{"formula": "ScGaZnO4", "sg": "R3m", "case": "+1.5% biaxial strain parallel to (0001), zero out-of-plane strain", "xc": "SevenNet-0+D3(BJ) (machine-learned potential)", "energy relative to the unstrained structure [meV/atom]": 5.873, "mean in-plane stress (negative in compression) [GPa]": 5.292}
{"formula": "BAl3N3P", "sg": "Amm2", "xc": "MGGAC", "computed Eg [eV]": 1.57}
{"formula": "Cs2PbCl2At2", "sg": "I4/mmm", "xc": "PET-MAD-S 1.6 (machine-learned potential)", "volume [Å³/atom]": 45.7}
{"formula": "Au2AgZn", "sg": "P4/mmm", "xc": "PET-OMat-S (machine-learned potential)", "frequency of the lowest Γ-point optical mode (negative values denote imaginary frequencies) [cm-1]": 56.25}
{"formula": "rutile HfO2", "sg": "P42/mnm", "observed": "HfO2 (PbCl2 type, Pnma): bulk modulus 340 GPa", "xc": "GGA-PBEsol", "bulk modulus B0 [GPa]": 229}
{"formula": "ScRhGa5", "sg": "P4/mmm", "xc": "BLYP", "heat of formation [eV per atom]": -0.45}
{"formula": "RuRh", "sg": "Pmma", "xc": "GGA-PBEsol", "electrical resistivity at 300 K [micro-ohm cm]": 9.7}
{"formula": "In4SiGeS2Te4", "sg": "Amm2", "case": "at a pressure of 1.5 GPa", "xc": "r²SCAN", "remark": "doubtful: this method may have relaxed the cell to another structure than the given one", "volume [Å³/atom]": 26.1}
{"formula": "HfSn4S3Se7", "sg": "P3m1", "xc": "r2SCAN+D3(BJ)", "mh* (harmonic average over directions) [mₑ]": 0.298}
{"formula": "YNi4Ge", "sg": "Cmmm", "xc": "r²SCAN", "volume [Å³/atom]": 13.7}
{"formula": "RuAl", "sg": "I4_1/amd", "case": "with the lattice vectors of RuPt", "xc": "GGA-PBEsol", "near-Fermi-level density of states (DOS, window half-width ≈ 0.2 eV) [states/eV per atom]": 1.132, "⟨vF⟩ [10⁵ m/s]": 2.876, "Drude plasma energy ħω_p averaged over directions [eV]": 4.343, "free-carrier plasma energy in the ab plane [eV]": 4.425, "c-axis Drude plasma frequency [eV]": 4.175, "(ρλ)_avg over directions [10⁻¹⁶ Ω m²]": 8.743}
{"formula": "CaLaAuGa", "sg": "F-43m", "xc": "r²SCAN", "volume [Å³/atom]": 25.6}
{"formula": "ordered Mg0.75Zn0.25Te", "sg": "P-43m", "xc": "HSE", "computed Eg [eV]": 2.76}
{"formula": "YGa3", "sg": "Pm-3m", "xc": "GGA-PBEsol", "bulk modulus B0 [GPa]": 76}
{"formula": "BaAgAuF6", "sg": "C2", "xc": "SevenNet-0 (machine-learned potential)", "heat of formation [eV per atom]": -1.98}
{"formula": "Mn2B", "sg": "I4/mcm", "case": "+2% biaxial strain in the (100) plane", "observed": "unstrained Mn2B (phase not stated): band gap 0 eV (a metal, no gap)", "xc": "DFT-LDA", "computed Eg [eV]": 0.00}
{"formula": "HfTiMoPt", "sg": "P4mm", "xc": "MACE-MPA-0 (machine-learned potential)", "frequency of the lowest Γ-point optical mode (negative values denote imaginary frequencies) [cm-1]": 91.46}
{"formula": "Ni2Al", "sg": "Cmc2_1", "case": "at a pressure of 2.5 GPa", "xc": "r²SCAN", "a [Å]": 2.567, "unit-cell edge length b [Å]": 8.082, "unit cell dimension c [Å]": 6.635, "density ρ [g/cm³]": 6.966, "⟨dNN⟩ [Å]": 2.428, "shortest bond length from Al to its first coordination sphere [Å]": 2.386}
{"formula": "Y3AlN", "sg": "Pm-3m", "xc": "r²SCAN", "near-Fermi-level density of states (DOS, window half-width ≈ 0.2 eV) [states/eV per atom]": 0.398, "Drude plasma energy ħω_p averaged over directions [eV]": 3.219, "(ρλ)_avg over directions [10⁻¹⁶ Ω m²]": 22.23}
{"formula": "NbRhNi", "sg": "P6_3/mmc", "xc": "HSE", "computed Eg [eV]": 0.00}
{"formula": "Ca4H6BrCl", "sg": "C2/m", "xc": "DD-RSH-CAM", "computed Eg [eV]": 3.50}
{"formula": "ordered PtTa0.75Nb0.25", "sg": "I4/mmm", "xc": "optPBE-vdW", "computed Eg [eV]": 0.00}
{"formula": "Ba2PdAgC", "sg": "P4/mmm", "xc": "MACE-MPA-0 (machine-learned potential)", "heat of formation [eV per atom]": -0.07}
{"formula": "Co2FeAl", "sg": "Fm-3m", "case": "uniaxial strain ∥ [001]: -1.2%", "observed": "CoFe0.5Al0.5 (Pm-3m): ordered moment 2.68 μB (film, 10 nm, for Fe, 300 K, XMCD sum rules)", "xc": "r²SCAN", "near-Fermi-level density of states (DOS, window half-width ≈ 0.2 eV) [states/eV per atom]": 0.277, "⟨vF⟩ [10⁵ m/s]": 6.083, "spin polarisation near the Fermi level [%]": 34.86, "maximum site-projected spin moment [μ_B]": 2.942, "energy relative to the unstrained structure [meV/atom]": 0.930, "uniaxial stress (tension positive) [GPa]": -2.376}
{"formula": "LiAgGa2Te4", "sg": "I-4", "case": "uniaxial strain ∥ [110]: +2.4%", "xc": "r2SCAN+D4", "volume [Å³/atom]": 30.1}
{"formula": "NaSbSSe", "sg": "R3m", "xc": "PET-OMAD-S (machine-learned potential)", "bulk modulus B0 [GPa]": 39}
{"formula": "Pd3Ag", "sg": "C2/m", "xc": "EAM (force field)", "highest phonon frequency at q = 0 for the cell used in the calculation [cm-1]": 212.6}
{"formula": "Ir2Ag3", "sg": "R-3m", "xc": "GGA-PBEsol", "remark": "without LO-TO splitting", "ω_max(Γ) [cm-1]": 190}
{"formula": "Au2Pd3In", "sg": "P-6m2", "xc": "SevenNet-l3i5 (machine-learned potential)", "bulk modulus B0 [GPa]": 122}
{"formula": "MnAl2", "sg": "P4/mmm", "xc": "rev-vdW-DF2", "remark": "doubtful: the cell isn't fully relaxed", "magnetic moment per atom [μB per atom]": 0.35}
{"formula": "B2 NiMn", "sg": "Pm-3m", "xc": "DFT-LDA", "magnetic moment per atom [μB per atom]": 2.15}
{"formula": "InSnSb", "sg": "P3m1", "case": "+0.75% uniaxial strain along [0001]", "xc": "LAK", "near-Fermi-level density of states (DOS, window half-width ≈ 0.2 eV) [states/eV per atom]": 0.360, "⟨vF⟩ [10⁵ m/s]": 7.405}